We ran PBE0 on CaTe2O5 in P21/c (remark: of the electrons alone, at long wavelengths) and found that its RI is 1.81 and its Δn is 0.153. When Ba2YCu3O7 in Pmmm is calculated with PBE, Reuss's bound, as under hydrostatic pressure, the bulk modulus B_0 is 104 GPa. Measurements on it find a bulk modulus of 114.8 GPa (single crystal, high-pressure X-ray diffraction). We ran vdW-DF-cx on Sm2Ti2O5S2 in I4/mmm and found that its atomic volume is 15.1 A^3/atom. Experimentally, it has a volume of 15.22 Å³/atom (diffraction). When Cs2HgSe2 in Pbam is calculated with DFT (r2SCAN), the lattice parameter a is 8.322 Å, the b is 10.465 Å and the length of lattice vector c is 4.800 Å. Experimentally, Cs2HgSe2 (Pbam) has a = 8.185, b = 10.33, c = 4.711 Å (single crystal, 100 K, single-crystal X-ray diffraction, on the paper's own axes). When Cs2SnP2Se6 in P2_1/c is calculated with r2SCAN, corrected for spin-orbit coupling, the ΔH_f is -0.72 eV/atom. When Ag2WO4 in Pnn2 (single point on the r2SCAN geometry) is calculated with PBEsol with its own U and V, the theoretical band-gap energy is 1.54 eV. When it is measured, the optical gap is 3.22 eV (at an unstated temperature, on a commercial sample). We ran MS2 on tetragonal scheelite BiVO4 and found that its lattice parameter a is 5.113 Å and its length of lattice vector c is 11.597 Å. Measurements on it find a = 5.147, c = 11.722 Å (tetragonal scheelite type). We ran DFT (r2SCAN) on 1T-TiSe2 in P-3m1 and found that its ΔH_f is -1.30 eV/atom. We ran rev-vdW-DF2 on LiV3O8 in P2_1/m and found that its lattice parameter a is 6.678 Å, its b is 3.559 Å, its length of lattice vector c is 11.771 Å and its unit-cell angle β is 104.49 °. When marcasite RuP2 (single point on the r2SCAN geometry) is calculated with r2SCANh, the theoretical minimum direct band gap is 1.69 eV. We ran optB88-vdW on rock salt BaS and found that its theoretical band-gap energy is 2.19 eV. In experiments on it, the band gap is 3.8 eV (rock salt). When Rb3Ta2AsS11 in Cc is calculated with DFT-PBE, the lattice parameter a is 14.780 Å, the b is 13.473 Å, the length of lattice vector c is 9.889 Å and the unit-cell angle β is 97.81 °. We ran DFT-PBE on Pb4(BO3)2(SO4) in P2_1/c and found that its atomic volume is 15.6 A^3/atom. In experiments on it, the volume is 14.55 Å³/atom (294 K, diffraction). When alpha-TiAu is calculated with r2SCAN+rVV10, the atomic volume is 16.6 A^3/atom. When TiAu (Pm-3m) is measured, the volume is 17.23 Å³/atom (diffraction). We ran vdW-DF3-opt2 on GdAs in Fm-3m and found that its ΔH_f is -1.58 eV/atom. In experiments on it, the formation enthalpy is -74.4 kcal/mol (NaCl structure). When In(OH)3 in R-3 is calculated with DFT-PBEsol, the lattice parameter a is 11.224 Å. We ran OFR2 on Co2FeGa in Fm-3m and found that its ΔH_f is -0.26 eV/atom. In experiments on Co2FeGa (Fm-3m), the formation enthalpy is -103.2 kJ/mol (powder, 298 K, high-temperature direct synthesis calorimetry). We ran BLYP on B2 NiAl in Pm-3m and found that its atomic volume is 12.5 A^3/atom. Measurements on NiAl (Pm-3m) find a volume of 11.96 Å³/atom (diffraction). When sulvanite Cu3NbS4 (single point on the r2SCAN geometry) is calculated with B3LYP, the theoretical band-gap energy is 3.03 eV. We ran DFT-PBE on ilmenite NiTiO3 in R-3 and found that its atomic volume is 10.2 A^3/atom. In experiments on it, the volume is 10.11 Å³/atom (diffraction). When EuIr2Si2 in I4/mmm is calculated with LAK, the lattice parameter a is 4.127 Å and the length of lattice vector c is 10.169 Å. In experiments on it, a = 4.074, c = 10.108 Å (diffraction). We ran PBE0 on KAl3(SO4)2(OH)6 in R-3m and found that its bulk modulus B_0 is 56 GPa. When Ba2HgS5 in Pnma is calculated with vdW-DF-cx, the ΔH_f is -1.25 eV/atom. We ran LAK on TmAu2 in I4/mmm and found that its ΔH_f is -0.87 eV/atom. We ran r2SCAN, Reuss's bound at 300 K on Al in Fm-3m and found that its bulk modulus B_0 is 86 GPa. When it is measured, the bulk modulus is 76 GPa (fcc). When Tl3AsSe3 in R3m (r2SCAN+rVV10 optimized structure) is calculated with PBE0, the theoretical minimum direct band gap is 1.62 eV. In the lab, it shows a band gap of 1.3 eV. We ran r2SCAN+rVV10 on calcite-type ZnCO3 and found that its C33 is 170 GPa, its C44 is 48.5 GPa and its C66 is 77.8 GPa. When zinc blende MgS is calculated with PBE0, the lattice parameter a is 5.663 Å. Experimentally, it has a = 5.62 Å (zincblende). We ran G₀W₀@PBE on zinc-blende BeSe in F-43m (on the r2SCAN structure) and found that its theoretical band-gap energy is 4.08 eV. Experimentally, it has a band gap of 4.3 eV (adamantine, 300 K). When KCu4AsS4 in P2_1 is calculated with vdW-DF2 (remark: it relaxed far from the starting structure), the lattice parameter a is 6.725 Å, the b is 6.764 Å, the length of lattice vector c is 10.267 Å and the unit-cell angle β is 103.48 °. We ran hybrid DFT (HSE06) on Ti4O7 in P-1 and found that its theoretical minimum direct band gap is 1.47 eV. We ran BLYP on LiCa3OsO6 in R-3c (remark: in its own antiferromagnetic order) and found that its net spin moment is 0.00 μB per atom.